Calculated properties

ZrTa5B6 (space group C2/m), +2% biaxial strain in the (001) plane / DFT-PBEsol / average DOS within approximately ±0.4 eV of the Fermi level: 0.212 states/eV per atom / strain energy per atom: 14.08 meV per atom / mean in-plane stress σ∥ (positive = tensile): 9.244 GPa
ZnV2O4 (space group I41/amd), +2% biaxial strain in the (100) plane / DFT-PBEsol / average DOS within approximately ±0.4 eV of the Fermi level: 0.641 states/eV per atom / maximum site-projected spin moment: 1.583 μB / strain energy per atom: 7.472 meV per atom / mean in-plane stress σ∥ (positive = tensile): 5.985 GPa; vs experiment: unstrained ZnV2O4 (I41/amd): ordered moment 0.65 μB (for V, 1.8 K, neutron powder diffraction)
Sc8AsP3Te4 (space group R-3m), on the lattice of Sc8AsP3Se4 / MS0 / average DOS within approximately ±0.4 eV of the Fermi level: 0.355 states/eV per atom
InNiF6 (space group R-3), no spin / DFT-r2SCAN / average DOS within approximately ±0.4 eV of the Fermi level: 0.582 states/eV per atom
Ta3Nb4Ru6 (space group R-3m) / DFT-PBEsol / average DOS within approximately ±0.4 eV of the Fermi level: 1.008 states/eV per atom
NbMoCu2Al4 (space group P-4m2) / v2-sregTM / average DOS within approximately ±0.4 eV of the Fermi level: 0.623 states/eV per atom
TiCoSi (space group Pnma), -1.6% biaxial strain in the (001) plane / DFT-PBEsol / average DOS within approximately ±0.4 eV of the Fermi level: 0.767 states/eV per atom / strain energy per atom: 6.947 meV per atom / mean in-plane stress σ∥ (positive = tensile): -5.366 GPa
VPt3S3Se5 (space group P3m1) / optB86b-vdW / average DOS within approximately ±0.4 eV of the Fermi level: 0.387 states/eV per atom / spin polarization near the Fermi level: 48.79 % / maximum site-projected spin moment: 1.369 μB
MoNb5Co4Ni2 (space group Imm2) / DFT-r2SCAN / average DOS within approximately ±0.4 eV of the Fermi level: 0.768 states/eV per atom / spin polarization near the Fermi level: 18.20 % / maximum site-projected spin moment: 1.358 μB
AgAu5In4Sb4 (space group P-1), at 6 GPa / DFT (LDA) / average DOS within approximately ±0.4 eV of the Fermi level: 0.355 states/eV per atom
AuCu3-type NpPd3 / DFT (LDA) / average DOS within approximately ±0.4 eV of the Fermi level: 2.095 states/eV per atom / maximum site-projected spin moment: 3.167 μB; vs experiment: ordered moment 2 μB (for Np, 4.2 K)
ordered Sn3.5Ge2.5Pb (space group Cm) / AM05 / average DOS within approximately ±0.4 eV of the Fermi level: 0.116 states/eV per atom
Ni3Pt9Al4 (space group Amm2), on the lattice of Pd3Pt9Al4 / DFT-r2SCAN / average DOS within approximately ±0.4 eV of the Fermi level: 0.708 states/eV per atom
HfFe2B2 (space group I4/mmm), +1.5% biaxial strain in the (001) plane / mBEEF / average DOS within approximately ±0.4 eV of the Fermi level: 0.362 states/eV per atom / maximum site-projected spin moment: 1.882 μB / strain energy per atom: 7.537 meV per atom / mean in-plane stress σ∥ (positive = tensile): 7.959 GPa
Sc2Ti6AsP3 (space group Amm2) / DFT-r2SCAN / average DOS within approximately ±0.4 eV of the Fermi level: 0.747 states/eV per atom
Ir3RuTe8 (space group R-3) / DFT (LDA) / average DOS within approximately ±0.4 eV of the Fermi level: 0.627 states/eV per atom
WTiSn2Se8 (space group C2/m) / vdW-DF-C09 (remark: doubtful: the average over energy may be far from the value at the Fermi level itself, and can even change the other way) / average DOS within approximately ±0.4 eV of the Fermi level: 0.510 states/eV per atom
Al2TaC2 (space group C2/m), Immm order / DFT-HSE06 / average DOS within approximately ±0.4 eV of the Fermi level: 0.300 states/eV per atom
La4Zn4Al3In (space group Pm), -1.5% uniaxial strain along [100] / r2SCAN+SOC / average DOS within approximately ±0.4 eV of the Fermi level: 0.524 states/eV per atom
Cu2Ga2S5 (space group P63/mmc) / r2SCAN+rVV10 / average DOS within approximately ±0.4 eV of the Fermi level: 0.461 states/eV per atom
BaAgNiAl5 (space group C2/m), +1.5% uniaxial strain along [010] / DFT-PBEsol / average DOS within approximately ±0.4 eV of the Fermi level: 0.324 states/eV per atom / strain energy per atom: 1.411 meV per atom / uniaxial stress (tension positive): 1.611 GPa
Ti6Nb3FeRu2 (space group Cmmm), -3% uniaxial strain along [100] / HISS / average DOS within approximately ±0.4 eV of the Fermi level: 0.537 states/eV per atom
RuNi2Pt2Pd (space group I4mm) / DFT-PBEsol / average DOS within approximately ±0.4 eV of the Fermi level: 1.433 states/eV per atom / spin polarization near the Fermi level: -18.23 % / maximum site-projected spin moment: 0.559 μB / E − E(I-4m2 ordering): 11.51 meV per atom
ScCo2C (space group P6222), at 5 GPa / mBEEF / average DOS within approximately ±0.4 eV of the Fermi level: 0.771 states/eV per atom
CO2 (space group Fm-3m) / DFT-r2SCAN / average DOS within approximately ±0.4 eV of the Fermi level: 0.625 states/eV per atom
Nb4Se3S5 (space group Cm), Cm order with 50% unlike pairs / DFT-r2SCAN / average DOS within approximately ±0.4 eV of the Fermi level: 0.521 states/eV per atom
La2NiAs (space group Pnma) / DFT-r2SCAN / average DOS within approximately ±0.4 eV of the Fermi level: 0.705 states/eV per atom / shear modulus (VRH average): 30.05 GPa / modulus of elasticity (Hill average): 77.83 GPa / νH: 0.295 / polycrystalline longitudinal sound velocity: 3.876 km/s / isotropic aggregate VS: 2.089 km/s
CoIrAl (space group F-43m), spins up-up-down / DFT-r2SCAN / average DOS within approximately ±0.4 eV of the Fermi level: 0.424 states/eV per atom / spin polarization near the Fermi level: -17.79 % / maximum site-projected spin moment: 2.049 μB / energy referenced to the solution from a parallel initial spin alignment: 27.22 meV per Co atom
Zr3Te (space group I-4) / DFT (LDA) / average DOS within approximately ±0.4 eV of the Fermi level: 0.846 states/eV per atom
Ti3Ru4Ni2Al3 (space group P-3m1), P-3m1 order with 33% unlike pairs / DFT-r2SCAN / average DOS within approximately ±0.4 eV of the Fermi level: 0.336 states/eV per atom / spin polarization near the Fermi level: 19.90 % / maximum site-projected spin moment: 0.426 μB / E − E(P-3m1 order, 67% unlike pairs): -7.943 meV per atom
ZrNH (space group P42/mmc) / DFT-HSE06 / average DOS within approximately ±0.4 eV of the Fermi level: 0.087 states/eV per atom
TiCoIrCu (space group P4222), on the lattice of TiCoIrAl / N12 / average DOS within approximately ±0.4 eV of the Fermi level: 0.909 states/eV per atom / spin polarization near the Fermi level: -27.62 % / maximum site-projected spin moment: 0.640 μB